First-principles data

NbGe₂ (I4/mmm) by r2SCAN → lattice constant a 3.387 Å, c-axis lattice parameter 8.506 Å, calculated density 8.106 g/cm^3, mean NN distance 2.770 Å, minimum first-shell distance around Ge 2.770 Å, longest Ge–neighbour distance in the first coordination sphere 2.861 Å; vs observed: NbGe2 (CrSi2 type, P6222): density = 8.2 g/cm³ (x-ray density)
face-centered cubic Co by LDA → mean density of states in a window of roughly ±0.2 eV centred on EF 1.183 states/eV per atom, mean Fermi speed 3.635 10⁵ m/s, spin polarization near the Fermi level -63.78 %, maximum local spin moment 1.578 μ_B, total-energy difference E − E_Pm3̄n -103.5 meV per atom; vs observed: Co (cubic close-packed (fcc), nanocrystalline, Fm-3m): ordered moment = 1.8 μB (film, 21.6 nm, for Co, 300 K, SQUID magnetometry)